When Ba2LaFe3O9 (barium lanthanum iron oxide) (P-3m1, No. 164) (-2% uniaxial strain along [11-20]) is calculated with LDA, the lattice constant a is 5.422 Å, the lattice parameter c is 6.643 Å, the ρ_calc is 7.214 g/cc, the mean nearest-neighbour (NN) spacing is 2.052 Å, the shortest La nearest-neighbour distance is 2.620 Å and the distance from lanthanum to the furthest atom in its first coordination sphere is 2.711 Å.

When GaAlO3 (gallium aluminum oxide) (Cm, No. 8) (+2% biaxial strain in the (001) plane) is calculated with PBEsol, the lattice constant a is 12.28 Å, the lattice parameter b is 3.043 Å, the lattice parameter c is 5.682 Å, the ρ_calc is 4.668 g/cc, the mean nearest-neighbour (NN) spacing is 1.837 Å and the shortest O nearest-neighbour distance is 1.780 Å.

We ran PBEsol on SrSnO3 (strontium tin oxide) (Imma, No. 74) and found that its lattice constant a is 5.718 Å, its lattice parameter b is 8.055 Å, its lattice parameter c is 5.773 Å, its ρ_calc is 6.353 g/cc and its mean nearest-neighbour (NN) spacing is 2.147 Å. When SrSnO3 (orthorhombic, Pnma) is measured, the density is 6.56 g/cm³ (powder, X-ray density).

When Sc2GeSiO7 (Cm) is calculated with PBEsol, the lattice constant a is 6.462 Å, the lattice parameter b is 8.605 Å, the lattice parameter c is 4.821 Å, the ρ_calc is 3.838 g/cc, the mean nearest-neighbour (NN) spacing is 1.752 Å and the β angle of the conventional unit cell is 102.4 °.

We ran PBE on ordered In0.5Ga0.5P0.5As0.5 (Pmm2, No. 25) (+1.5% biaxial strain in the (001) plane) and found that its lattice constant a is 4.173 Å, its lattice parameter b is 4.200 Å, its lattice parameter c is 5.798 Å, its ρ_calc is 4.746 g/cc, its mean nearest-neighbour (NN) spacing is 2.501 Å and its shortest In nearest-neighbour distance is 2.584 Å.

We ran PBEsol on MnCrP2 (manganese chromium phosphide) (P-6m2, No. 187) (at 3 GPa) and found that its lattice constant a is 3.079 Å, its lattice parameter c is 11.40 Å, its ρ_calc is 5.993 g/cc, its mean nearest-neighbour (NN) spacing is 2.273 Å and its average of the 6 shortest interatomic distances from the Cr site is 2.289 Å.

We ran PBEsol on Ba3Si4 (barium silicide) (P42/mnm, No. 136) (+0.75% biaxial strain in the (110) plane) and found that its lattice constant a is 8.407 Å, its lattice parameter c is 11.89 Å, its ρ_calc is 4.144 g/cc, its mean nearest-neighbour (NN) spacing is 2.817 Å, its shortest Si nearest-neighbour distance is 2.418 Å and its distance from silicon to the furthest atom in its first coordination sphere is 2.439 Å. In the lab, unstrained Ba3Si4 (P42/mnm) shows a = 8.523, c = 11.832 Å.

When intermetallic In2GaBi3 (C222, No. 21) (-1.6% biaxial strain in the (100) plane) is calculated with PBEsol, the lattice constant a is 6.960 Å, the lattice parameter b is 20.25 Å, the lattice parameter c is 4.695 Å, the ρ_calc is 9.300 g/cc, the mean nearest-neighbour (NN) spacing is 3.042 Å and the shortest In nearest-neighbour distance is 3.050 Å.

We ran r2SCAN+D3(BJ) on NbW2MoS8 (niobium tungsten molybdenum sulfide) (P3m1, No. 156) and found that its lattice constant a is 3.208 Å, its lattice parameter c is 24.57 Å, its ρ_calc is 6.167 g/cc, its mean nearest-neighbour (NN) spacing is 2.419 Å, its shortest W nearest-neighbour distance is 2.413 Å and its distance from tungsten to the furthest atom in its first coordination sphere is 2.413 Å.

We ran PBE+D3(BJ) on ordered PbSi0.5Ge0.5N2 (P3m1, No. 156) and found that its lattice constant a is 3.182 Å, its lattice parameter c is 14.39 Å, its ρ_calc is 7.517 g/cc, its mean nearest-neighbour (NN) spacing is 1.933 Å, its shortest Pb nearest-neighbour distance is 2.256 Å and its distance from lead to the furthest atom in its first coordination sphere is 2.260 Å.

When intermetallic FeCoNi2 (F-43m, No. 216) (at 3 GPa) is calculated with PBE, the lattice constant a is 5.609 Å, the ρ_calc is 8.741 g/cc, the mean nearest-neighbour (NN) spacing is 2.429 Å, the shortest Co nearest-neighbour distance is 2.429 Å, the distance from cobalt to the furthest atom in its first coordination sphere is 2.429 Å and the ΔV/V is -1.516 %.

We ran rev-vdW-DF2 on Mo3TiSe4Te4 (Pm, No. 6) (-1.2% biaxial strain in the (001) plane) and found that its lattice constant a is 6.107 Å, its lattice parameter b is 3.396 Å, its lattice parameter c is 13.49 Å, its ρ_calc is 6.976 g/cc, its mean nearest-neighbour (NN) spacing is 2.606 Å and its shortest Ti nearest-neighbour distance is 2.510 Å.

When ScNbGa2Sb2 (Amm2) (+1.6% biaxial strain in the (001) plane) is calculated with PBEsol, the lattice constant a is 3.994 Å, the lattice parameter b is 4.004 Å, the lattice parameter c is 14.82 Å, the ρ_calc is 7.298 g/cc, the mean nearest-neighbour (NN) spacing is 2.832 Å and the shortest Nb nearest-neighbour distance is 2.897 Å.

We ran r2SCAN on intermetallic AuInSn (Amm2, No. 38) (+1% uniaxial strain along [001]) and found that its lattice constant a is 4.691 Å, its lattice parameter b is 9.269 Å, its lattice parameter c is 13.53 Å, its ρ_calc is 9.723 g/cc, its mean nearest-neighbour (NN) spacing is 2.855 Å and its shortest Au nearest-neighbour distance is 2.841 Å.

When ordered WReS0.5Se3.5 (Pm, No. 6) (+2.4% uniaxial strain along [100]) is calculated with r2SCAN+D3(BJ), the lattice constant a is 5.856 Å, the lattice parameter b is 3.219 Å, the lattice parameter c is 12.95 Å, the ρ_calc is 9.015 g/cc, the mean nearest-neighbour (NN) spacing is 2.477 Å and the shortest S nearest-neighbour distance is 2.365 Å.

When intermetallic Ag3In4 (I4/mmm, No. 139) (+3% biaxial strain in the (001) plane) is calculated with LDA, the lattice constant a is 3.171 Å, the lattice parameter c is 28.34 Å, the ρ_calc is 9.123 g/cc, the mean nearest-neighbour (NN) spacing is 2.952 Å, the shortest Ag nearest-neighbour distance is 2.940 Å and the distance from silver to the furthest atom in its first coordination sphere is 3.171 Å.

When CaAg2GeO4 (I-42m) is calculated with PBEsol, the lattice constant a is 4.945 Å, the lattice parameter c is 9.836 Å, the ρ_calc is 5.419 g/cc, the mean nearest-neighbour (NN) spacing is 1.964 Å, the shortest Ge nearest-neighbour distance is 1.771 Å and the distance from germanium to the furthest atom in its first coordination sphere is 1.771 Å.

We ran PBE+D3(BJ) on MgSn3Zn2O6 (magnesium tin zinc oxide) (Pm, No. 6) (-0.5% biaxial strain in the (001) plane) and found that its lattice constant a is 4.948 Å, its lattice parameter b is 3.318 Å, its lattice parameter c is 11.39 Å, its ρ_calc is 5.398 g/cc, its mean nearest-neighbour (NN) spacing is 2.031 Å and its shortest O nearest-neighbour distance is 1.934 Å.

We ran PBEsol on BaMn2SnO6 (P4/mmm) (at 1.5 GPa) and found that its lattice constant a is 3.838 Å, its lattice parameter c is 7.611 Å, its ρ_calc is 6.840 g/cc, its mean nearest-neighbour (NN) spacing is 2.054 Å, its shortest O nearest-neighbour distance is 1.866 Å and its distance from oxygen to the furthest atom in its first coordination sphere is 1.940 Å.

We ran PBEsol on ZnCr4GeC2 (P-6m2, No. 187) and found that its lattice constant a is 2.854 Å, its lattice parameter c is 12.21 Å, its ρ_calc is 7.132 g/cc and its mean nearest-neighbour (NN) spacing is 2.107 Å.

When intermetallic CoNiCu (P3m1, No. 156) is calculated with PBEsol, the lattice constant a is 2.468 Å, the lattice parameter c is 6.114 Å, the ρ_calc is 9.325 g/cc and the mean nearest-neighbour (NN) spacing is 2.440 Å.

We ran PBEsol on intermetallic Fe3Sn (P63/mmc, No. 194) (spins ferromagnetic) and found that its lattice constant a is 5.364 Å, its lattice parameter c is 4.249 Å, its ρ_calc is 8.979 g/cc and its mean nearest-neighbour (NN) spacing is 2.503 Å. Experimentally, Fe3Sn (Ni3Sn type, P63/mmc) has a = 5.46 Å (high-temperature phase).

When ordered Hf0.125Ti0.875N (P2/m, No. 10) (-1.5% biaxial strain in the (100) plane) is calculated with PBEsol, the lattice constant a is 5.256 Å, the lattice parameter b is 2.959 Å, the lattice parameter c is 9.810 Å, the ρ_calc is 6.916 g/cc, the mean nearest-neighbour (NN) spacing is 2.088 Å and the shortest Ti nearest-neighbour distance is 2.075 Å.

We ran PBE on ZrGeSi4N8 (Pm) (+3% uniaxial strain along [001]) and found that its lattice constant a is 7.912 Å, its lattice parameter b is 3.025 Å, its lattice parameter c is 8.197 Å, its ρ_calc is 3.785 g/cc, its mean nearest-neighbour (NN) spacing is 1.780 Å and its shortest Ge nearest-neighbour distance is 1.883 Å.

When SnHfSrBaO6 (F-43m, No. 216) is calculated with PBEsol, the lattice constant a is 8.220 Å, the ρ_calc is 7.392 g/cc and the mean nearest-neighbour (NN) spacing is 2.225 Å.

When Ge5Si (P3m1, No. 156) (-1% biaxial strain in the (0001) plane) is calculated with PBEsol, the lattice constant a is 3.951 Å, the lattice parameter c is 9.801 Å, the ρ_calc is 4.904 g/cc, the mean nearest-neighbour (NN) spacing is 2.420 Å, the shortest Si nearest-neighbour distance is 2.403 Å and the distance from silicon to the furthest atom in its first coordination sphere is 2.413 Å.

When Sn2GeSi (Pmm2) (+0.75% biaxial strain in the (100) plane) is calculated with r2SCAN, the lattice constant a is 4.225 Å, the lattice parameter b is 4.327 Å, the lattice parameter c is 6.161 Å, the ρ_calc is 4.985 g/cc, the mean nearest-neighbour (NN) spacing is 2.567 Å and the shortest Ge nearest-neighbour distance is 2.493 Å.

When NaMnO2 (sodium manganese oxide) (P-1, No. 2) is calculated with PBEsol, the lattice constant a is 2.831 Å, the lattice parameter b is 3.177 Å, the lattice parameter c is 5.512 Å, the ρ_calc is 4.270 g/cc and the mean nearest-neighbour (NN) spacing is 2.013 Å. In experiments on NaMnO2 (β, Pmmn), the density is 4.2 g/cm³.

We ran PBE on BaCuF4 (barium copper fluoride) (Cmc21, No. 36) and found that its lattice constant a is 4.295 Å, its lattice parameter b is 14.65 Å, its lattice parameter c is 5.806 Å, its ρ_calc is 5.033 g/cc and its mean nearest-neighbour (NN) spacing is 2.122 Å. Experiment gives BaCuF4 (Cmc21) a = 4.476, b = 13.972, c = 5.551 Å (on the paper's own axes).

When ordered InAl0.5Ga0.5O3 (R3, No. 146) (-1% biaxial strain in the (0001) plane) is calculated with PBEsol, the lattice constant a is 5.157 Å, the lattice parameter c is 13.70 Å, the ρ_calc is 6.666 g/cc, the mean nearest-neighbour (NN) spacing is 1.948 Å, the shortest Ga nearest-neighbour distance is 1.937 Å and the distance from gallium to the furthest atom in its first coordination sphere is 2.084 Å.

We ran PBE on wurtzite GaN (P63mc) (+1.5% biaxial strain in the (0001) plane) and found that its lattice constant a is 3.267 Å, its lattice parameter c is 5.208 Å, its ρ_calc is 5.777 g/cc, its mean nearest-neighbour (NN) spacing is 1.979 Å, its shortest Ga nearest-neighbour distance is 1.979 Å and its distance from gallium to the furthest atom in its first coordination sphere is 1.987 Å. Experimentally, unstrained GaN (P63mc) has a density of 6.095 g/cm³. Experimentally, unstrained GaN (wurtzite, P63mc) has a = 3.19, c = 5.189 Å (298 K).

When EuZn2Ge2 (europium zinc germanide) (P4/nmm, No. 129) (+3% biaxial strain in the (110) plane) is calculated with PBEsol, the lattice constant a is 4.283 Å, the lattice parameter c is 10.72 Å, the ρ_calc is 7.238 g/cc, the mean nearest-neighbour (NN) spacing is 2.658 Å, the shortest Eu nearest-neighbour distance is 3.194 Å and the distance from europium to the furthest atom in its first coordination sphere is 3.432 Å. As measured, unstrained EuZn2Ge2 (P4/nmm) has a = 4.309, c = 10.793 Å (single crystal, single-crystal X-ray diffraction).